Calculated properties

* Ti6AlInC2 in P4/mmm, superlattice with 1/1 periodicity: PET-OMAD-S (machine-learned potential) volume 14.5 Å3/atom
* Ti2TaNbMo4 in P21/m, 2 + 2 superlattice: MACE-MPA-0 (machine-learned potential) formation energy -0.08 eV per atom
* face-centered cubic Sn: PBE mass density 7.066 g/cc, average nearest-neighbor distance 3.404 angstrom, cell length a 4.814 angstrom, average distance d_avg from Sn to the 12 nearest atoms 3.404 angstrom [experimental value: Sn (white tin, I41/amd): density = 7.3 g/cm³ (293 K)]
* ZB GaAs: PET-MAD-S 1.6 (machine-learned potential) volume 22.8 Å3/atom [experimental value: volume = 22.59 Å³/atom (diffraction)]